1. hexagonal LuNiZn4 (space group #187): DFT (LDA) DOS within ~0.2 eV of EF 0.471 states/eV per atom
2. rhombohedral AuSn2 (space group #166): r2SCAN-L DOS within ~0.2 eV of EF 0.481 states/eV per atom, ⟨vF⟩ 9.400 10⁵ m/s
3. rhombohedral Au3B2 (space group #167): vdW-DF-C09 DOS within ~0.2 eV of EF 0.259 states/eV per atom
4. Zr2SiN (space group R-3m), on the lattice of Zr2AlN: DFT-r2SCAN DOS within ~0.2 eV of EF 0.437 states/eV per atom, ⟨vF⟩ 5.971 10⁵ m/s
5. tetragonal ordered Hf0.5Zr1.5Pt (space group #99): r2SCAN+SOC DOS within ~0.2 eV of EF 0.518 states/eV per atom
6. rhombohedral Sn2AsSe (space group #166): DFT-PBEsol DOS within ~0.2 eV of EF 0.557 states/eV per atom, ⟨vF⟩ 6.846 10⁵ m/s
7. trigonal ordered In0.5Al1.5NAs (space group #156), at p = 10 GPa: DFT-PBEsol DOS within ~0.2 eV of EF 0.087 states/eV per atom
8. Y2C electride (space group R-3m): HISS DOS within ~0.2 eV of EF 0.407 states/eV per atom, ⟨vF⟩ 2.033 10⁵ m/s
9. trigonal Co2AgAl (space group #156), +2% strain along the [1-100] axis, no transverse cell relaxation: DFT-HSE06 DOS within ~0.2 eV of EF 0.188 states/eV per atom, DOS spin polarization near EF 6.26 %, maximum atom-resolved spin moment 2.357 μB, E(ε) − E(0) 3.089 meV atom⁻¹, uniaxial stress σ (positive in tension) 3.468 GPa
10. rock salt ZrN (space group #225), -3% strain applied along the [111] axis: DFT-PBEsol DOS within ~0.2 eV of EF 0.312 states/eV per atom, ⟨vF⟩ 10.33 10⁵ m/s, orientationally averaged unscreened plasma frequency 8.826 eV, ħω_p,ab 8.795 eV, Drude plasma energy ħω_p along the c axis 8.887 eV, orientation-averaged ρλ product 6.781 10⁻¹⁶ Ω m²; vs measured: ZrN (Fm-3m): plasma energy 7.35 eV (film, 295 K, Drude-Lorentz fit to published optical spectra), plasma energy 7.66 eV (film, 295 K, Drude-Lorentz fit to published optical spectra)
11. LaZnCu4 (space group F-43m), on the lattice of LaAuCu4: vdW-DF3-opt1 DOS within ~0.2 eV of EF 0.485 states/eV per atom
12. trigonal PdInNiSn2 (space group #156): HISS DOS within ~0.2 eV of EF 0.326 states/eV per atom